At the GFN1-xTB (tight binding) level, Zr3TiSe8 [Cmmm] (-1.5% uniaxial strain along [010]) shows a V/N of 24 A^3/atom. At the PBEsol level, orthorhombic RuSrO₃ [Imma, no. 74] (-2% biaxial strain in the (010) plane) shows a V/N of 12 A^3/atom. As measured, unstrained RuSrO3 (Pnma) has a volume of 12.08 Å³/atom (diffraction). At the PET-OMAD-S (machine-learned potential) level, In3Al3As4Sb2 [Cm] shows a V/N of 27 A^3/atom. According to Tersoff (force field), tetragonal Si₃Ge₇ [I4̄m2, no. 119] (+2.4% uniaxial strain along [100]) has a V/N of 22 A^3/atom. At the PBEsol level, Mg5ZnS2Te4 [Cm] shows a V/N of 28 A^3/atom. According to PBEsol, orthorhombic TaAs₂SbO₁₀ [Fmm2, no. 42] (at 8 GPa) has a V/N of 11 A^3/atom. According to r2SCAN, monoclinic PtRh₆ [C2/m, no. 12] has a V/N of 14 A^3/atom. At the PBEsol level, orthorhombic BiLi₉Sb₂ [Immm, no. 71] (-1.5% biaxial strain in the (001) plane) shows a V/N of 17 A^3/atom. At the PET-OMAD-S (machine-learned potential) level, N-Nb₂O₅ (-1.5% biaxial strain in the (100) plane) shows a V/N of 14 A^3/atom. Measurements on unstrained Nb2O5 (C2/c) find a volume of 11.91 Å³/atom (diffraction). At the WC level, CsCl-type ScAs [Pm-3m] shows a V/N of 19 A^3/atom. As measured, ScAs (Fm-3m) has a volume of 20.39 Å³/atom (diffraction). According to PBEsol, orthorhombic FeNb₃Y₂Ge₄ [C222, no. 21] has a V/N of 18 A^3/atom. At the r2SCAN level, ZrCo5Al2 [R-3m] (remark: doubtful) shows a V/N of 13 A^3/atom. According to SevenNet-l3i5 (machine-learned potential), orthorhombic CoMnB₂ [Pmc2₁, no. 26] has a V/N of 8 A^3/atom. According to BEEF-vdW, Ca2Cu2BiSb [P-4m2] has a V/N of 25 A^3/atom. At the PET-MAD-S 1.6 (machine-learned potential) level, Hg3SnS4 [Pm-3m] shows a V/N of 22 A^3/atom. At the HSE06 level, tetragonal In₂Ga₂P₃As [I4̄m2, no. 119] shows a V/N of 24 A^3/atom. According to EAM (force field), rhombohedral Fe₄Ti₃Mg [R3̄m, no. 166] has a V/N of 15 A^3/atom. According to CHGNet 0.3.0 (machine-learned potential), Lu2Sn2O7 [Fd-3m] (at 4 GPa) has a V/N of 12 A^3/atom. According to PET-OMat-S+D3(BJ) (machine-learned potential), orthorhombic C₂Cl₄N₃P [Cmcm, no. 63] (-0.75% biaxial strain in the (010) plane) has a V/N of 19 A^3/atom. At the r2SCAN+rVV10 level, cubic NiFeTaTi [F4̄3m, no. 216] (remark: doubtful) shows a V/N of 14 A^3/atom. According to PET-OMat-S (machine-learned potential), Ni2Ag2Sn3 [Amm2] has a V/N of 20 A^3/atom. At the PBEsol level, orthorhombic Ti₄MgN₅ [Immm, no. 71] shows a V/N of 9 A^3/atom. According to AM05, monoclinic Zn₂Pd₃AgCa₄ [C2, no. 5] has a V/N of 21 A^3/atom. At the PET-OMAD-S+D3(BJ) (machine-learned potential) level, triclinic C₇H₉NO₂Se [P1, no. 1] (+2.4% uniaxial strain along [001]) shows a V/N of 10 A^3/atom. According to r2SCAN, Si2CGe [Cmm2] has a V/N of 15 A^3/atom. According to PBEsol, orthorhombic Ni₆MnFe₅ [Immm, no. 71] has a V/N of 11 A^3/atom. According to r2SCAN, trigonal WCsSO₆ [P312, no. 149] has a V/N of 16 A^3/atom. At the r2SCAN level, cubic SnCrSrBaO₆ [F4̄3m, no. 216] shows a V/N of 13 A^3/atom. At the PBEsol level, rhombohedral SnInNi₃S₂ [R3̄m, no. 166] (+1.5% biaxial strain in the (0001) plane) shows a V/N of 16 A^3/atom. At the vdW-DF level, orthorhombic MoW₃O₁₂ [Pmmm, no. 47] shows a V/N of 14 A^3/atom. According to PBEsol, rhombohedral Al₆O [R3̄m, no. 166] has a V/N of 21 A^3/atom. At the PBEsol level, K2ZrI4Br2 [I4/m] shows a V/N of 38 A^3/atom.